When a (001) slab of CdCs2F4 (space group I4/mmm) (22.3 Å film) is calculated with HSE, the calculated min. direct gap is 6.535 eV. We ran GGA-PBE on a neutral Hf vacancy (next to 4 N) in Hf4CN2 (space group Cmme) (28-atom cell, from the pure elements) (remark: doubtful: it includes the strain energy of another functional's geometry) and found that its formation enthalpy is 2.3 eV. We ran PBE+D3(BJ) on a free-standing 2D crystal of InSbTe3 (space group R3m) (1 layer) and found that its average nearest-neighbor distance is 2.967 Å, its vertical distance between the top and bottom atoms is 7.125 Å and its a-axis length is 4.236 Å. When a (100) slab of α-Pt2Si (11.9 Å film) is calculated with GGA-PBE, the electron work function is 5.2 eV. Experimentally, Pt2Si (I4/mmm) has a work function of 5.6 eV. When a (11-20) slab of layered MoLiO2 (space group R-3m) (4.1 Å film) is calculated with revPBE (remark: doubtful: it includes the strain energy of another functional's geometry), the γ_surf is 1.5 J/m^2. When a B-on-C substitution (next to 3 Hf and 3 Zr) in Zr4HfC2N3 (space group Cm) (1 in 6) is calculated with r²SCAN, the density of states N(E) averaged over approximately EF ± 0.4 eV is 0.247 states/eV per atom. When the (001) surface of CsAlBr4 (space group Pnma) (10.3 Å film) is calculated with LDA, the EA is 3.1 eV. When a free-standing 2D crystal of GeSe2 (space group P-3m1) (2 layers) is calculated with optB86b-vdW, the cleavage energy is 0.4 J/m^2. When a free-standing 2D crystal of Sn2SSe (space group P21/m) (2 layers) is calculated with r2SCAN+rVV10, the valence band maximum below the vacuum level is 4.5 eV. We ran LDA on a (001) slab of SiGe (space group C2/c) (13.9 Å film, hydrogen-capped) and found that its EA is 3.9 eV. We ran GGA-PBE on PdTiSi2 (space group Pmn21) and found that its density of states N(E) averaged over approximately EF ± 0.2 eV is 0.419 states/eV per atom. When ZrHfC2 (space group R-3m) is calculated with GGA-PBEsol, the E_form is -1.0 eV per atom. When a (10-10) slab of wurtzite InN (15.3 Å film) is calculated with PBEsol+D3(BJ) (remark: doubtful: it includes the strain energy of another functional's geometry), the γ_surf is 1.7 J/m^2. We ran GGA-PBE on a Mg-on-Al substitution (site 5 of 5) in Al5InN6 (space group Cm) (1 in 15) and found that its total spin magnetic moment of the cell is 0.924 Bohr magnetons and its max. atomic spin moment ms is 0.106 Bohr magnetons. We ran GGA-PBEsol on GaNaTe2 (space group I4/mcm) and found that its E_form is -0.6 eV per atom. When a (11-20) slab of LiSbO3 (space group R-3) (5.2 Å film) is calculated with r²SCAN, the calculated min. direct gap is 2.575 eV. When a free-standing 2D crystal of Sn3PbO4 (space group P4mm) (3 layers) is calculated with LDA (remark: doubtful), the valence band maximum below the vacuum level is 3.2 eV. We ran GGA-PBEsol on a (110) slab of LiNaCl2 (space group P4/mmm) (13.4 Å film) and found that its average nearest-neighbor distance is 2.598 Å, its height difference between the highest and lowest nuclei in the film is 11.04 Å and its minimum distance between any two atoms is 2.437 Å. We ran HSE06@PBE on PbI2 (space group P42/mnm) and found that its calculated min. direct gap is 2.814 eV. Experiment gives PbI2 (2H, P-3m1) a band gap of 2.55 eV (single crystal, 4.5 K, extrapolated from n = 2, 3 exciton lines, E perpendicular to c, exciton series limit). We ran SevenNet-0 (machine-learned potential) on an In-on-Si substitution in WGeSi (space group I4mm) (1 in 9) and found that its substitution energy is 1.7 eV. We ran optB88-vdW on a neutral C-site vacancy in Zr2Hf2CN3 (space group R-3m) (32-atom cell) and found that its density of states N(E) averaged over approximately EF ± 0.4 eV is 0.292 states/eV per atom. We ran r²SCAN on a (100) slab of PdPt5Si3 (space group C2) (18.4 Å film) and found that its electron work function is 5.3 eV. We ran LDA on a neutral S-site vacancy (site 2 of 3) in Mo2S3Se (space group P-6m2) (36-atom cell, from the pure elements) (remark: doubtful: it includes the strain energy of another functional's geometry) and found that its formation enthalpy is 3.6 eV. We ran GGA-PBEsol on AlN (space group F-43m) and found that its mean atomic volume is 10 Å³/atom. In the lab, AlN (P63mc) shows a volume of 10.43 Å³/atom (diffraction).